DFT results

When CuO4Zn3 (C2/m) is calculated with SevenNet-l3i5 (machine-learned potential), the isotropic shear modulus μ (Hill approximation) is 49.80 GPa, the aggregate Young's modulus Y (VRH) is 132.1 GPa, the isotropic Poisson ratio (VRH) is 0.326, the isotropic aggregate VP is 5.434 km s⁻¹, the shear sound speed (polycrystalline) is 2.761 km s⁻¹ and the θD from elastic constants is 423.6 K. We ran r2SCAN on ordered TiGe0.5Si1.5 (C222) (+0.75% uniaxial strain along [001]) and found that its strain energy per atom is 0.876 meV/atom and its applied uniaxial stress (σ > 0 for tension) is 2.743 GPa. We ran LDA on MnNa2SnTe4 (Cm) (+3.6% shear strain between [010] and [100]) and found that its calculated bandgap energy is 0.00 eV. When ordered Ti0.5Zr0.5C (P4/mmm) is calculated with SCAN (remark: doubtful: it includes the strain energy of another functional's geometry), the formation energy from the elements is -0.93 eV/atom. We ran PBE on Ag6AlSb (Pmm2) (+1% uniaxial strain along [010]) and found that its first-shell Al bond distance (max.) is 3.050 Å and its avg. transverse strain εT is -0.427 %. When N4TaW3 (Amm2) is calculated with r2SCAN, the V/N is 10.3 Å3/atom. We ran LDA on Ga2BAl3N6 (P31m) (-2% biaxial strain in the (0001) plane) and found that its directionally averaged hole effective mass (harmonic mean) is 0.614 m_0. We ran PET-OMat-S (machine-learned potential) on Au3Mg (P6_3/mmc) (remark: without LO-TO splitting) and found that its ω_max(Γ) is 204 cm^-1. When indium bismuthide (Immm) (+1% uniaxial strain along [100]) is calculated with PBEsol, the unit cell dimension a is 3.302 Å, the cell length b is 5.691 Å, the cell length c is 6.212 Å, the crystal density is 9.213 g cm⁻³, the avg. NN distance rNN is 3.106 Å and the shortest In–neighbor distance in the first coordination shell is 3.106 Å. When LuGaO3 (R3c) is calculated with PBE, the lowest q = 0 optical phonon frequency ν_opt (minus sign if imaginary) is 120.0 cm^-1. When tetrairon nitride (Pm-3m) (-0.5% uniaxial strain along [001]) is calculated with revPBE, the N(E) within ~0.2 eV of EF is 1.277 states/eV per atom, the spin polarization near EF is -35.16 % and the largest single-site spin moment (m_max) is 2.926 μB. When unstrained Fe4N (perovskite type, Pm-3m) is measured, the ordered moment is 3 μB (for Fe, Fe(e) site). We ran HSE06@PBE on chalcopyrite cadmium germanium phosphide (I-42d) and found that its calculated min. direct gap is 1.623 eV. When it is measured, the band gap is 1.8 eV. When dinickel silicide (I4/mmm) (on the lattice of Pt2Si) is calculated with PBE, the total magnetic moment per atom is 0.00 Bohr magnetons per atom. We ran LDA on titanium monosilicide (Cmmm) (-2% uniaxial strain along [100]) (remark: without LO-TO splitting) and found that its ω_max(Γ) is 371 cm^-1. When ordered ZnS0.5Se0.5 (P3m1) is calculated with PET-OMat-S (machine-learned potential), the B0 is 62 GPa. When cubic calcium titanate (Pm-3m) (-1% biaxial strain in the (001) plane) is calculated with rigid-ion Morse (force field), the V/N is 11.3 Å3/atom. When unstrained CaTiO3 (Pnma) is measured, the volume is 11.18 Å³/atom (diffraction). We ran rev-vdW-DF2 on Pb3Si2C3 (P3m1) and found that its calculated bandgap energy is 0.00 eV. When ordered Zr0.5Hf0.5N (P-6m2) is calculated with PBE, the B0 is 255 GPa. When Ni2PtSi4Ti (Pm) (on the lattice of ZrPtNi2Si4) is calculated with r2SCAN, the N(E) within ~0.2 eV of EF is 0.444 states/eV per atom. We ran PET-MAD-S 1.6 (machine-learned potential) on ordered Mg0.4Zn0.6S0.6Se0.4 (R3m) and found that its lowest q = 0 optical phonon frequency ν_opt (minus sign if imaginary) is 36.80 cm^-1. When a sheet of ordered Zn0.5Cd0.5PS3 (-2% biaxial strain in its plane) is calculated with PBE, the E_vac − E_CBM is 3.83 eV. When yttrium scandate (P3m1) is calculated with WC, the formation energy from the elements is -3.57 eV/atom. We ran PET-OMAD-S (machine-learned potential) on CHfN2Zr2 (P3m1) (-1% biaxial strain in the (11-20) plane) and found that its V/N is 11.8 Å3/atom. We ran rVV10 on MoPtS4 (C2/m) and found that its formation energy from the elements is -0.46 eV/atom. We ran PET-OMAD-S (machine-learned potential) on CNNb2 (C2/m) and found that its formation energy from the elements is -0.94 eV/atom. When SSe3TaW (P3m1) (-1.5% uniaxial strain along [11-20]) is calculated with PBE+D3(BJ), the avg. transverse strain εT is 0.265 %. When AlAs3Ga2 (P3m1) is calculated with GFN1-xTB (tight binding), the V/N is 23.2 Å3/atom. We ran PBEsol on fluorite CdF2 (Fm-3m) (-4.5% uniaxial strain along [110]) and found that its total (electronic + ionic) dielectric constant is 8.1. In the lab, unstrained CdF2 (cubic fluorite, Fm-3m) shows a static permittivity of 8 (radio-frequency impedance). When MoN2Ta (P6_3/mmc) (-0.75% biaxial strain in the (10-10) plane) is calculated with PBE, the N(E) within ~0.2 eV of EF is 0.276 states/eV per atom, the strain energy per atom is 3.001 meV/atom and the mean in-plane stress σ∥ (positive = tensile) is -5.920 GPa. When ordered LiTa0.5Nb0.5O3 (R-3) (+1.5% uniaxial strain along [11-20]) is calculated with PBE, the avg. transverse strain εT is -0.313 %. When CuMn3Zn4 (Im-3m) is calculated with PET-OMat-S (machine-learned potential), the formation energy from the elements is 0.01 eV/atom. When Ta3W2 (Fmmm) (-1% uniaxial strain along [100]) is calculated with r2SCAN+D3(BJ), the N(E) within ~0.2 eV of EF is 0.830 states/eV per atom.